Simulation summary

At the DFT-r2SCAN level, Zn₃MnS₄ [I4̄2m] shows a density of 3.91 g/cm³, an energy above competing phases of 16 meV/atom and a cohesive energy of 3.43 eV/atom.
In the lab, CoI2 (P-3m1) shows a density of 5.68 g/cm³ (288 to 298 K) and a cohesive energy of 2.52 eV per atom (heats of formation). According to r2SCAN+rVV10, alpha-cobalt iodide [P3̄m1] has a density of 5.66 g/cm³, an energy above competing phases of 16 meV/atom and a cohesive energy of 2.88 eV/atom.
As measured, CaTiO3 (Pnma) has an electronic permittivity of 5.7 (single crystal, infrared reflectivity fit). At the HSE06 with independent particles level, orthorhombic calcium titanium oxide (wavelength: 589) shows an absorption coefficient at 589 nm on HSE06's bands of 0 per μm, an electronic permittivity by independent particles on HSE06's bands of 4.63 and a Abbe number on HSE06's bands of 21.3.
At the r2SCAN, with independent particles level, FeCo₆ [C2/m] shows a film's extinction coefficient k at 248 nm of 2.36 and a film's refractive index n at 248 nm of 0.96.
At the r2SCAN+rVV10, harmonic level, SrPtSi [P2₁3] shows a lowest phonon among the waves that double the cell (negative if imaginary) by r2SCAN of 49 cm⁻¹, a highest phonon at Γ without the LO shift by r2SCAN of 396 cm⁻¹, a lowest optical phonon at Γ (negative if imaginary) by r2SCAN of 62 cm⁻¹, a mean phonon frequency by r2SCAN of 177 cm⁻¹, a zero-point energy by r2SCAN of 32.9 meV per atom and a ratio of the lowest phonon gap's upper edge to its lower by r2SCAN with dispersion forces (1 if there is no gap) of 1.41.
At the DFT-r2SCAN level, the (100) pyrochlore scandium pyrogermanate surface shows a surface energy of 2.12 J/m².
At the DFT-r2SCAN level, aluminum monoselenide (AlSe) [R3m] shows an electronic permittivity by r2SCAN of 5.94.
At the r2SCAN+rVV10 level, Ta₅Ge₂As [I4/mcm] shows a density of 14.31 g/cm³, an energy above competing phases of 72 meV/atom, a cohesive energy of 6.96 eV/atom and a states at Fermi level of 0.46 per eV per atom.
At the DFT-r2SCAN level, Rh₂Sn₃S₃ [R3̄] shows a bulk modulus of 104 GPa.
According to DFT-r2SCAN, BaZn₂Sn₂ [P4/nmm] (element: Sn) has a range of the isomer shifts of ¹¹⁹Sn's sites of 0.45 mm/s and a quadrupole splitting of ¹¹⁹Sn of 1.68 mm/s.
At the r2SCAN+rVV10 level, TaRhGa [P63/mmc] shows a shear modulus of 59 GPa and a Young's modulus of 163 GPa.
At the DFT-r2SCAN level, Ag₂BeGeO₄ [I4̄] shows a volume of 11.8 Å³ per atom.